First-principles data

Formula	Symmetry	System	Method	Remark	Result	experiment
ReIr3	P63/mmc	-	PBEsol	doubtful	near-Fermi-level density of states (DOS, window half-width ≈ 0.2 eV) 0.779 states/eV per atom	-
NbPtCu4	F-43m, No. 216	(001) biaxial strain, ε = +3.6%	BLYP	-	near-Fermi-level density of states (DOS, window half-width ≈ 0.2 eV) 0.607 states/eV per atom	-
Ru2NiGeSi2	P4/mmm, No. 123	-	PBEsol	-	near-Fermi-level density of states (DOS, window half-width ≈ 0.2 eV) 0.353 states/eV per atom; Voigt–Reuss–Hill shear modulus 84.54 GPa; isotropic Young's modulus in the Voigt–Reuss–Hill (VRH) scheme 226.5 GPa; elastic modulus C11 373.8 GPa; elastic modulus C12 153.4 GPa; elastic modulus C13 166.8 GPa	-
NbS	P-6m2	-	HISS	-	near-Fermi-level density of states (DOS, window half-width ≈ 0.2 eV) 0.503 states/eV per atom; mean magnitude of the group velocity on the Fermi surface 7.205 10⁵ m/s	-
ZrNb3Si2	Fmm2, No. 42	(010) biaxial strain, ε = +1%	PBEsol	-	near-Fermi-level density of states (DOS, window half-width ≈ 0.2 eV) 0.677 states/eV per atom; E(ε) − E(0) 3.415 meV/atom; average in-plane normal stress (+ tensile, − compressive) 3.452 GPa	-
plutonium antimonide	P4/mmm, No. 123	-	PBEsol	-	near-Fermi-level density of states (DOS, window half-width ≈ 0.2 eV) 2.400 states/eV per atom; mean magnitude of the group velocity on the Fermi surface 1.344 10⁵ m/s; spin polarization near the Fermi level 80.87 %; maximum local spin moment 5.263 μ_B	PuSb (Fm-3m): ordered moment = 0.75 μB (for Pu, at a low temperature, by neutron diffraction, on a single crystal)
Sc2TiIn	P4/mmm, No. 123	-	LAK	-	near-Fermi-level density of states (DOS, window half-width ≈ 0.2 eV) 1.119 states/eV per atom; mean magnitude of the group velocity on the Fermi surface 2.993 10⁵ m/s	-
Y5NiTe4	I4/m, No. 87	-	PBEsol	-	near-Fermi-level density of states (DOS, window half-width ≈ 0.2 eV) 0.745 states/eV per atom; Voigt–Reuss–Hill shear modulus 32.71 GPa; isotropic Young's modulus in the Voigt–Reuss–Hill (VRH) scheme 83.68 GPa; elastic modulus C11 119.2 GPa; elastic modulus C12 41.38 GPa; elastic modulus C13 21.98 GPa	-
Ba3Ag2P4	C2/m, No. 12	-	PBEsol	doubtful	near-Fermi-level density of states (DOS, window half-width ≈ 0.2 eV) 0.326 states/eV per atom	-
TiZr2C2	Immm	-	AM05	-	near-Fermi-level density of states (DOS, window half-width ≈ 0.2 eV) 0.522 states/eV per atom	-
BaNbF6	Fm-3m, No. 225	in the SrNbF6 lattice	SOGGA	doubtful: the average over energy may be far from the value at the Fermi level itself, and can even change the other way	near-Fermi-level density of states (DOS, window half-width ≈ 0.2 eV) 1.581 states/eV per atom	-
Nb3TiSi2Sn2	P3m1, No. 156	-	HISS	-	near-Fermi-level density of states (DOS, window half-width ≈ 0.2 eV) 0.383 states/eV per atom	-
In2Au2Sn	P3m1, No. 156	-	MS0	doubtful	near-Fermi-level density of states (DOS, window half-width ≈ 0.2 eV) 0.419 states/eV per atom	-
InPSTe2	Imm2	at 1 GPa	OFR2	doubtful	near-Fermi-level density of states (DOS, window half-width ≈ 0.2 eV) 0.376 states/eV per atom	-
Hf3Pt2NiAl3	P-62m, No. 189	-	HSE06	-	near-Fermi-level density of states (DOS, window half-width ≈ 0.2 eV) 0.190 states/eV per atom	-
Sc3Ag2	I4/mmm, No. 139	-	PBEsol+SOC	-	near-Fermi-level density of states (DOS, window half-width ≈ 0.2 eV) 1.269 states/eV per atom	-
ZrN	P-62m	-	r2SCAN	-	near-Fermi-level density of states (DOS, window half-width ≈ 0.2 eV) 0.652 states/eV per atom; Voigt–Reuss–Hill shear modulus 64.19 GPa; isotropic Young's modulus in the Voigt–Reuss–Hill (VRH) scheme 175.4 GPa; elastic modulus C11 282.3 GPa; elastic modulus C12 232.3 GPa; elastic modulus C13 122.5 GPa	ZrN (NaCl type, Fm-3m): shear modulus = 159 GPa; ZrN (fcc, Fm-3m): Young's modulus = 510 GPa
Y2Ir6B	Fm-3m, No. 225	-	r2SCAN+SOC	-	near-Fermi-level density of states (DOS, window half-width ≈ 0.2 eV) 0.481 states/eV per atom	-
LuFeGa5	P4/mmm	-	AM05	-	near-Fermi-level density of states (DOS, window half-width ≈ 0.2 eV) 0.423 states/eV per atom	-
Ti2ZrSe2Te4	P3m1, No. 156	(0001) biaxial strain, ε = -0.8%	PBEsol	-	near-Fermi-level density of states (DOS, window half-width ≈ 0.2 eV) 0.642 states/eV per atom	-
LaYSbBi	R3m, No. 160	under uniaxial strain of +1% in the [11-20] direction	HISS+SOC	-	near-Fermi-level density of states (DOS, window half-width ≈ 0.2 eV) 0.105 states/eV per atom	-
Hf4C2GeZn	P-6m2, No. 187	-	PBEsol+SOC	-	near-Fermi-level density of states (DOS, window half-width ≈ 0.2 eV) 0.467 states/eV per atom	-
URhGa5	P4/mmm, No. 123	-	MS1	-	near-Fermi-level density of states (DOS, window half-width ≈ 0.2 eV) 0.584 states/eV per atom	-
ScTiPbN	P-3m1, No. 164	-	SCAN+rVV10	-	near-Fermi-level density of states (DOS, window half-width ≈ 0.2 eV) 0.452 states/eV per atom	-